Calculated properties

When ordered PbZr0.5Ti0.5O3 [No. 160] (under uniaxial strain of -2% in the [0001] direction) is calculated with GGA-PBEsol, the volume is 13.2 Å³/atom. When ScAlO3 [Cm] (-0.75% biaxial strain in the (100) plane) is calculated with GGA-PBEsol, the volume is 11.0 Å³/atom. In experiments on unstrained ScAlO3 (Pnma), the volume is 9.30 Å³/atom (293 K, diffraction). We ran LDA on ordered MoAs0.75P0.25 [No. 5] (+0.5% (100) biaxial strain) and found that its volume is 15.3 Å³/atom. When Ge3C [No. 156] is calculated with GGA-PBE, the volume is 17.8 Å³/atom. We ran GGA-PBEsol on Co3Pd [No. 44] (-2.4% (010) biaxial strain) and found that its volume is 11.2 Å³/atom. We ran PW91 on PbSi9 [No. 119] and found that its volume is 22.5 Å³/atom. When NbSSe [No. 186] (P = 1 GPa) is calculated with vdW-DF-C09, the volume is 19.9 Å³/atom. We ran PET-OMAD-S (machine-learned potential) on HfTi2WN4 [No. 156] (P = 4.5 GPa) and found that its volume is 9.8 Å³/atom.